First-principles data

Sb2ScAlO6 [R3m], +1.5% shear strain between [1-100] and [0001] by PBEsol -> calculated band gap 3.07 eV
Bi2STeF2 [P3m1] by optPBE-vdW -> calculated band gap 1.25 eV
zinc aluminum selenide (ZnAl2Se4) [P-42m] by MS1 -> energy of formation -0.88 eV per atom
gallium monosulfide (GaS) [Pnnm], +1% uniaxial strain along [100] by PBEsol -> volume 22.1 Å³ per atom [lab value: unstrained GaS (P63/mmc): volume = 21.57 Å³/atom (diffraction)]
NbNiB [P-62m] by MACE-MPA-0 (machine-learned potential) -> energy of formation -0.53 eV per atom
Ti4In3 [P6/mmm] by HSE12s+SOC -> density of states within about 0.2 eV of the Fermi level 0.368 states/eV per atom
TiZr3SSe7 [P3m1], -0.5% biaxial strain in the (0001) plane by LDA -> density of states within about 0.4 eV of the Fermi level 0.236 states/eV per atom, energy relative to the unstrained cell 0.478 meV/atom, mean in-plane stress, positive in tension -0.691 GPa
Zr2Ge2TeSe [P4mm] by MACE-MPA-0 (machine-learned potential) (remark: doubtful: it relaxed to a cell whose proportions differ from the given one's by over 8%) -> highest zone-centre vibration of the computed cell 223.2 cm⁻¹
YPd3Al2 [P6/mmm] by WC -> calculated band gap 0.00 eV
MoIr [P4/mmm] by HISS (remark: without LO-TO splitting) -> top optical phonon 177 cm⁻¹
CaMgC3 [Pmn21] by PBEsol -> mean electron mass 0.58 electron masses
M-yttrium orthotantalate [C2/c], +2% uniaxial strain along [100] by PBEsol -> energy relative to the unstrained cell 2.818 meV/atom, uniaxial stress, positive in tension 3.602 GPa
Ti3Ir2Ga3 [P-62m], on the lattice of Ti3Co2Ga3 by HSEsol -> calculated band gap 0.00 eV
Ta3Rh [Pm-3n] by r²SCAN -> density of states within about 0.2 eV of the Fermi level 0.436 states/eV per atom, shear modulus (Hill average) 116.6 GPa, Young's modulus (Hill average) 300.6 GPa, elastic constant C11 474.3 GPa, elastic constant C12 120.1 GPa, elastic constant C44 87.56 GPa
Pt2AgGa2 [P-3m1] by HSE06 -> volume 17.2 Å³ per atom
Cd2ZnO3 [Cc] by PET-MAD-S 1.6+D3(BJ) (machine-learned potential) -> lowest optical phonon at the zone centre (negative if imaginary) 49.64 cm⁻¹
SiSSe [Cmmm] by r²SCAN+D3(BJ) -> lowest optical phonon at the zone centre (negative if imaginary) 39.11 cm⁻¹
Ti3C2Ge MAX phase by mBEEF (remark: doubtful: it includes the strain energy of another functional's geometry) -> energy of formation -0.93 eV per atom
InLiSn [F-43m] by LDA (VWN) -> density of states within about 0.2 eV of the Fermi level 0.437 states/eV per atom, mean Fermi velocity 11.24 10⁵ m/s
NaAgLiRhH6 [P3m1] by LDA -> energy of formation -0.31 eV per atom
Mg4ZnSe5 [R3m] by PBEsol -> elastic constant C13 33.86 GPa, elastic constant C33 85.10 GPa, elastic constant C44 13.61 GPa, Poisson's ratio (Hill average) 0.351, longitudinal speed of sound in a polycrystal 4.450 km/s, transverse speed of sound in a polycrystal 2.131 km/s
Zr3MnO [Pm-3m] by PBEsol+U -> density of states within about 0.2 eV of the Fermi level 0.987 states/eV per atom, spin polarisation near the Fermi level -35.05 %, largest spin moment on one atom 4.526 μB
CoPtSi2 [Pmc21] by PBEsol -> bulk modulus 206 GPa
TiNiIn5 [P4/mmm] by PBEsol -> density of states within about 0.2 eV of the Fermi level 0.621 states/eV per atom, shear modulus (Hill average) 20.65 GPa, Young's modulus (Hill average) 57.29 GPa, elastic constant C11 126.4 GPa, elastic constant C12 46.45 GPa, elastic constant C13 77.28 GPa